| compound | space group | system | method | remark | result | measured |
|---|---|---|---|---|---|---|
| SnIn2Te4 | - | sheet | DFT-r2SCAN | - | workfunction 5.04 eV | - |
| Si2Ge2SSe7 | Cm, No. 8 | - | vdW-DF-cx | - | cell volume per atom 22.0 Å³ per atom | - |
| Hg2LiSi2 | P4/mbm, No. 127 | - | DFT-PBE | - | cell volume per atom 19.9 Å³ per atom | - |
| NbW2TiSi4 | Pmm2, No. 25 | - | SevenNet-l3i5 (machine-learned potential) | - | lowest optical phonon frequency at Γ (imaginary shown as negative) 69.93 1/cm | - |
| Cd4Hg2STe5 | P3m1 | - | DFT-PBE | - | ΔHf -0.34 eV/atom | - |
| SnFe2PbO6 | R3, No. 146 | - | DFT-PBE | - | K0 116 GPa | - |
| AlP | P63mc, No. 186 | with the lattice vectors of AlAs | DFT-PBEsol | - | static dielectric constant κ 11.5 | unstrained AlP (zincblende, F-43m): static permittivity 9.8 (298 K) |
| SnSSe | Cm | - | DFT-PBE | doubtful: it includes the strain energy of another functional's geometry | ΔHf -0.35 eV/atom | - |
| SnGe | F-43m | at 4.5 GPa | PET-OMat-S (machine-learned potential) | without LO-TO splitting | highest phonon wavenumber at q = 0 (without LO–TO splitting) 244 1/cm | - |
| ZrCaTe3 | P63/mmc, No. 194 | - | DFT-PBE | - | mass density 5.228 g/cm^3; mean nearest-neighbor separation 3.072 Å; lattice parameter a 7.657 Å; cell length c 6.432 Å; avg. NN distance at the Ca site (12 neighbors) 3.815 Å | - |
| WZrN2 | P-6m2, No. 187 | - | DFT (LDA) | doubtful: it includes the strain energy of another functional's geometry | ΔHf -1.53 eV/atom | - |
| Cr2Cl3I3 | Amm2, No. 38 | - | HSE03 | - | magnetic moment 0.75 Bohr magnetons per atom | - |
| O1-NiO2 | P-3m1, No. 164 | +1.5% equibiaxial strain in (0001) | PBE+D3(BJ) | without LO-TO splitting | highest phonon wavenumber at q = 0 (without LO–TO splitting) 613 1/cm | - |
| Mo3W2NbS6Se6 | P-62m, No. 189 | uniaxially strained by +3% along [0001] | rev-vdW-DF2 | - | computed E_gap 0.00 eV | - |
| diamond cubic Si | - | - | Tersoff (force field) | - | cell volume per atom 20.0 Å³ per atom | volume 20.02 Å³/atom (298 K, diffraction) |
| NiCoO2 | R-3m, No. 166 | -2.4% equibiaxial strain in (11-20) | DFT-PBE | - | magnetic moment 0.25 Bohr magnetons per atom | - |
| GeSi2O6 | C2, No. 5 | -0.8% equibiaxial strain in (001) | HSE06@PBE | - | computed minimum vertical band gap 6.881 eV | - |
| TiSi3C4 | P3m1, No. 156 | - | SevenNet-0 (machine-learned potential) | without LO-TO splitting | highest phonon wavenumber at q = 0 (without LO–TO splitting) 841 1/cm | - |
| PbBa3O | Pm-3m, No. 221 | with the lattice vectors of Sr3PbO | vdW-DF-cx | - | K0 82 GPa | - |
| CaPbTe2 | P4/mmm | - | revPBE | - | cell volume per atom 35.2 Å³ per atom | - |
| TiGeSi2O8 | P3m1 | at 20 GPa | DFT-r2SCAN | - | ΔV/V0 -11.80 % | - |
| TiO2 | P42/mnm, No. 136 | with the lattice vectors of SnO2 | PET-MAD-S 1.6 (machine-learned potential) | - | K0 115 GPa | unstrained TiO2 (rutile, P42/mnm): bulk modulus 215.5 GPa (adiabatic, ultrasonic) |
| AlY3Sc3N7 | Cm, No. 8 | - | PET-MAD-S 1.6 (machine-learned potential) | - | Hill-averaged shear modulus GH 119.1 GPa; Hill Young's modulus EH 286.7 GPa; Poisson's ratio (Hill) 0.203; vL (polycrystal) 7.995 km s⁻¹; vt (polycrystal) 4.880 km s⁻¹; θD from elastic constants 691.6 K | - |
| AsF5 | I4/m, No. 87 | +0.5% equibiaxial strain in (001) | rev-vdW-DF2 | doubtful | cell volume per atom 13.5 Å³ per atom | unstrained AsF5 (P63/mmc): volume 15.42 Å³/atom (diffraction) |